{"formula": "Na2MgCl4", "sg": "Imma", "xc": "DFT-HSE06", "calculated bandgap [eV]": 6.28}
{"formula": "Ga2Mo", "sg": "Fddd, no. 70", "xc": "DFT-HSE06", "calculated bandgap [eV]": 0.00}
{"formula": "Cu3In3Al2As2Se6", "sg": "I-43m", "xc": "DFT-HSE06", "calculated bandgap [eV]": 1.38}
{"formula": "CuZn14Al9V8N32", "sg": "P1", "xc": "DFT-HSE06", "calculated bandgap [eV]": 2.62}
{"formula": "Ti7PdSi16O48", "sg": "P2, no. 3", "xc": "DD-r2SCANH with spin-orbit coupling", "calculated bandgap [eV]": 4.97}
{"formula": "Pt4YK", "sg": "R-3m, no. 166", "xc": "DFT-PBEsol", "calculated bandgap [eV]": 0.00}
{"formula": "ordered Cs0.5K0.5Si", "sg": "I4_1/acd, no. 142", "xc": "r2SCAN+rVV10", "calculated bandgap [eV]": 1.52}
{"formula": "Pd5Rh8Nb3", "sg": "C2/m, no. 12", "xc": "DFT-r2SCAN", "calculated bandgap [eV]": 0.00}
{"formula": "Al2MgSiN4", "sg": "P2_1, no. 4", "xc": "DFT-HSE06", "calculated bandgap [eV]": 5.46}
{"formula": "Ag24Pd11I", "sg": "Cm, no. 8", "xc": "DFT-r2SCAN", "calculated bandgap [eV]": 0.00}
{"formula": "KInO2", "sg": "R-3m", "xc": "DFT-HSE06", "calculated bandgap [eV]": 3.73}
{"formula": "ordered Hf0.25Ti0.75SiO4", "sg": "P-4m2, no. 115", "xc": "DFT-r2SCAN", "calculated bandgap [eV]": 3.02}
{"formula": "RhPt7O15F", "sg": "P3_1, no. 144", "xc": "B3LYP", "calculated bandgap [eV]": 1.14}
{"formula": "Mn2GeO6", "sg": "Pbcn, no. 60", "xc": "DFT-HSE06", "calculated bandgap [eV]": 2.97}
{"formula": "Cd4OHS3Cl", "sg": "P2_1/m, no. 11", "xc": "DFT-HSE06", "calculated bandgap [eV]": 2.42}
{"formula": "Hg10Zn6BeTcO18", "sg": "P1", "xc": "DFT-HSE06", "calculated bandgap [eV]": 1.90}
{"formula": "ordered PtAs0.5P1.5", "sg": "P2_1, no. 4", "xc": "DFT-HSE06", "calculated bandgap [eV]": 1.30}
{"formula": "Pb2Ra3O3", "sg": "P4/nmm, no. 129", "xc": "DFT-HSE06", "calculated bandgap [eV]": 0.00}
{"formula": "Sc2SrS4", "sg": "Cmcm, no. 63", "xc": "r2SCAN+rVV10", "calculated bandgap [eV]": 1.17}
{"formula": "ReV2B2", "sg": "Pmmn, no. 59", "xc": "DFT-r2SCAN", "calculated bandgap [eV]": 0.00}
{"formula": "titanium(IV) oxide-II", "sg": "Pbcn, no. 60", "measured": "TiO2 (Pbcn): band gap 3.18 eV (powder, nanostructure, valence-loss EELS and UV-VIS diffuse reflectance)", "xc": "DFT-HSE06", "calculated bandgap [eV]": 4.21}
{"formula": "W2Sc2Ba3O12", "sg": "Pn-3m, no. 224", "xc": "DFT-HSE06", "calculated bandgap [eV]": 3.66}
{"formula": "ScH2Cl", "sg": "P-3m1, no. 164", "xc": "an optimally tuned hybrid", "calculated bandgap [eV]": 0.97}
{"formula": "Al2Ga2CuLi3Ge8N16", "sg": "P1, no. 1", "xc": "DFT-HSE06", "calculated bandgap [eV]": 2.70}
{"formula": "BaTeI", "sg": "Immm, no. 71", "xc": "an optimally tuned hybrid with spin-orbit coupling", "calculated bandgap [eV]": 2.20}
{"formula": "MgLiCs2AsSe", "sg": "C2/m, no. 12", "xc": "optB86b-vdW", "calculated bandgap [eV]": 1.51}
{"formula": "β-NaFeO2-type lithium gallium diselenide", "measured": "band gap 3.66 eV (at 80 K, from the optical absorption edge, on a single crystal)", "xc": "DFT-HSE06", "calculated bandgap [eV]": 3.26}
{"formula": "AgKCsSeCl", "sg": "Cmc2_1, no. 36", "xc": "DD-RSH-CAM with spin-orbit coupling", "calculated bandgap [eV]": 2.47}
{"formula": "Ti7Mg20O26", "sg": "R3m, no. 160", "xc": "DFT-HSE06", "calculated bandgap [eV]": 1.26}
{"formula": "MgCu8Ca7N8", "sg": "I-4m2, no. 119", "xc": "DFT-r2SCAN", "calculated bandgap [eV]": 0.60}
{"formula": "Bi2WO6", "sg": "Aea2", "xc": "DFT-HSE06", "calculated bandgap [eV]": 3.32}
{"formula": "AlGaSiO5", "sg": "Pnma, no. 62", "xc": "DFT-HSE06", "calculated bandgap [eV]": 6.15}